PET-OMat-S (machine-learned potential) gives Ta₃Nb₂C₅ (space group Immm, #71) (+0.75% biaxial strain parallel to (010)) a volume of 11 Å³ per atom.

GGA-PBEsol predicts that InZrN2 (space group R-3m) has a volume of 12 Å³ per atom.

PET-OMat-S (machine-learned potential) gives W₂Rh₂CoAl₅ (space group P1̄, #2) (P1̄ site ordering) a volume of 14 Å³ per atom.

Experimentally, SrO (Fm-3m) has a volume of 17.01 Å³/atom (diffraction). SCAN predicts that SrO (space group Pm3̄m, #221) has a volume of 15 Å³ per atom.

In experiments on ScSb (Fm-3m), the volume is 25.14 Å³/atom (diffraction). optB86b-vdW gives ScSb (space group P4/mmm, #123) a volume of 23 Å³ per atom.

r²SCAN gives Pd₈AgAu (space group P2/m, #10) a volume of 15 Å³ per atom.

BEEF-vdW predicts that MoSi₃C₄ (space group Amm2, #38) (pressurized to 6 GPa) has a volume of 11 Å³ per atom.

r²SCAN gives La₃BiSe₂ (space group P3̄m1, #164) (pressurized to 1.5 GPa) a volume of 30 Å³ per atom.

HSE predicts that LaGaN₂ (space group P3₁21, #152) (-1.2% [0001] uniaxial strain) has a volume of 15 Å³ per atom.

HSE predicts that Pb₃CdSeTe₃ (space group Cm, #8) has a volume of 32 Å³ per atom.

MACE-MPA-0 (machine-learned potential) predicts that NaSrPbNbO6 (space group F-43m) has a volume of 14 Å³ per atom.

SevenNet-l3i5 (machine-learned potential) gives Hf2Zr6ON (space group P4/mmm) (P4/mmm order with 67% unlike pairs) a volume of 19 Å³ per atom.

rev-vdW-DF2 predicts that Cu₂NCl (space group P6̄m2, #187) has a volume of 16 Å³ per atom.

In experiments on WIr (Pmma), the volume is 14.78 Å³/atom (diffraction). CHGNet 0.3.0 (machine-learned potential) gives B19 WIr a volume of 15 Å³ per atom.

PET-MAD-S 1.6 (machine-learned potential) predicts that Cu₂ZnGeS₄ (space group Ama2, #40) (-2% biaxial strain parallel to (001)) has a volume of 18 Å³ per atom.

PET-MAD-S 1.6 (machine-learned potential) predicts that YPd₂Ge₂ (space group I4/mmm, #139) has a volume of 18 Å³ per atom.